Computed values

compound, symmetry, case, method, remark, result, experiment
MoTe2, -, "isolated sheet, +2% uniaxial strain in its plane, at right angles to a shortest lattice vector", DFT (PBEsol), doubtful, DOS within ~0.2 eV of EF 0.250 states/eV per atom, -
CoTi, "Pm-3m, no. 221", -, DFT (PBEsol), -, DOS within ~0.2 eV of EF 1.066 states/eV per atom; mean Fermi velocity ⟨vF⟩ 3.224 10⁵ m/s; single-crystal elastic constant C12 150.8 GPa; single-crystal elastic constant C44 64.73 GPa; maximum site-projected spin moment 0.750 μ_B, "C12 = 129 GPa (rectangular parallelepiped resonance), C44 = 68 GPa (rectangular parallelepiped resonance)"
PdNiSi2, "P21, no. 4", -2.25% uniaxial strain along [001], TPSS, -, DOS within ~0.2 eV of EF 0.313 states/eV per atom, -
hcp Cd, P63/mmc, +0.75% uniaxial strain along [11-20], DFT-LDA, -, DOS within ~0.2 eV of EF 0.295 states/eV per atom; mean Fermi velocity ⟨vF⟩ 11.81 10⁵ m/s, -
BaIn4Si3, "P4/mmm, no. 123", -, DFT-LDA, -, DOS within ~0.2 eV of EF 0.454 states/eV per atom, -
C15 CaNi2, "Fd-3m, no. 227", -, DFT (PBE), -, DOS within ~0.2 eV of EF 0.878 states/eV per atom, -
ZrTiWSi6, "P2, no. 3", "+1.5% biaxial strain in the (001) plane, other dimensions held", DFT (PBEsol), -, DOS within ~0.2 eV of EF 0.266 states/eV per atom; E(ε) − E(0) 8.858 meV per atom; mean in-plane normal stress in the tension-positive convention 6.407 GPa, -
In2BP3, "P3m1, no. 156", -, DFT (PBE), -, DOS within ~0.2 eV of EF 0.028 states/eV per atom, -
VAl3, "I4/mmm, no. 139", on the lattice of NbAl3, PW91, -, DOS within ~0.2 eV of EF 0.233 states/eV per atom; mean Fermi velocity ⟨vF⟩ 2.030 10⁵ m/s, -
FeNiF4, Cmmm, -, DFT (PBE), -, DOS within ~0.2 eV of EF 0.606 states/eV per atom; degree of spin polarisation around EF -100 %; maximum site-projected spin moment 3.676 μ_B, -
In2NSb, "R3m, no. 160", -, DFT (PBEsol), -, DOS within ~0.2 eV of EF 0.359 states/eV per atom; mean Fermi velocity ⟨vF⟩ 5.201 10⁵ m/s, -
ThCu2Pb2, "P4/nmm, no. 129", -, DFT-LDA, -, DOS within ~0.2 eV of EF 0.340 states/eV per atom, -
Mn3FeSi4, R3, +4.5% shear strain between [0001] and [11-20], DFT (r2SCAN), -, DOS within ~0.2 eV of EF 0.936 states/eV per atom, -
TiMoTe4, "P-6m2, no. 187", -1% uniaxial strain along [1-100], DFT-LDA, -, DOS within ~0.2 eV of EF 0.353 states/eV per atom, -
TiCu, P-6m2, at 5 GPa, RPBE, -, DOS within ~0.2 eV of EF 1.159 states/eV per atom; mean Fermi velocity ⟨vF⟩ 2.763 10⁵ m/s, -
HfWTi2Si4, "Pm, no. 6", "+1.6% uniaxial strain along [100], other dimensions held", DFT (PBEsol), -, DOS within ~0.2 eV of EF 0.559 states/eV per atom; E(ε) − E(0) 3.562 meV per atom; stress along the uniaxial loading direction (positive for tension) 5.123 GPa, -
AuTe2I, "Pmma, no. 51", -1.6% uniaxial strain along [010], DFT (r2SCAN), doubtful, DOS within ~0.2 eV of EF 0.085 states/eV per atom, -
AuSn8Sb, "C222, no. 21", -, DFT (PBEsol), doubtful, DOS within ~0.2 eV of EF 0.533 states/eV per atom, -
VHfCN, "R3m, no. 160", +1% uniaxial strain along [1-100], DFT (PBEsol), -, DOS within ~0.2 eV of EF 0.448 states/eV per atom; mean Fermi velocity ⟨vF⟩ 4.041 10⁵ m/s; E(ε) − E(0) 1.368 meV per atom; stress along the uniaxial loading direction (positive for tension) 4.442 GPa, -
LiPt7, Fm-3m, -, DFT (PBEsol), -, DOS within ~0.2 eV of EF 1.119 states/eV per atom, -
TiWSi4, "Amm2, no. 38", -, vdW-DF-cx, -, DOS within ~0.2 eV of EF 0.546 states/eV per atom, -
ZrW3Si4, Pmm2, -, DFT (r2SCAN), -, DOS within ~0.2 eV of EF 0.383 states/eV per atom, -
TaW2N3, "P-6m2, no. 187", -, DFT (PBEsol), -, DOS within ~0.2 eV of EF 0.417 states/eV per atom, -
WMoN2, P-3m1, +1.5% shear strain between [0001] and [1-100], DFT (PBE), -, DOS within ~0.2 eV of EF 0.455 states/eV per atom; mean Fermi velocity ⟨vF⟩ 7.158 10⁵ m/s; E(ε) − E(0) 1.984 meV per atom; τ 4.146 GPa, -
cubic SrNbO3, -, -1.5% biaxial strain in the (110) plane, DFT (PBEsol), -, DOS within ~0.2 eV of EF 0.229 states/eV per atom; E(ε) − E(0) 5.944 meV per atom; mean in-plane normal stress in the tension-positive convention -4.888 GPa, -
TiCo2Mn, Fm-3m, -, DFT (r2SCAN), doubtful, DOS within ~0.2 eV of EF 0.348 states/eV per atom; mean Fermi velocity ⟨vF⟩ 4.217 10⁵ m/s; degree of spin polarisation around EF 76.93 %; maximum site-projected spin moment 3.408 μ_B, -
ordered TiSi0.5Ge0.5, "Pmmm, no. 47", -1% uniaxial strain along [001], DFT (PBEsol), -, DOS within ~0.2 eV of EF 0.588 states/eV per atom; E(ε) − E(0) 0.382 meV per atom; stress along the uniaxial loading direction (positive for tension) -0.631 GPa, -
Co2Pd, "P-3m1, no. 164", -, DFT (r2SCAN), -, DOS within ~0.2 eV of EF 0.828 states/eV per atom; mean Fermi velocity ⟨vF⟩ 3.804 10⁵ m/s; degree of spin polarisation around EF -65.42 %; maximum site-projected spin moment 1.986 μ_B, -
D022 TaAl3, "I4/mmm, no. 139", -, PBE+SOC, -, DOS within ~0.2 eV of EF 0.150 states/eV per atom; mean Fermi velocity ⟨vF⟩ 3.295 10⁵ m/s, -
fcc Ca, Fm-3m, -, DFT (r2SCAN), -, DOS within ~0.2 eV of EF 1.196 states/eV per atom, -
CoNiAu2Sn4, "P2/m, no. 10", -, DFT-LDA, -, DOS within ~0.2 eV of EF 0.503 states/eV per atom, -
IrNiCu4Ga4, "P4mm, no. 99", -0.75% uniaxial strain along [001], DFT (PBE), -, DOS within ~0.2 eV of EF 0.431 states/eV per atom, -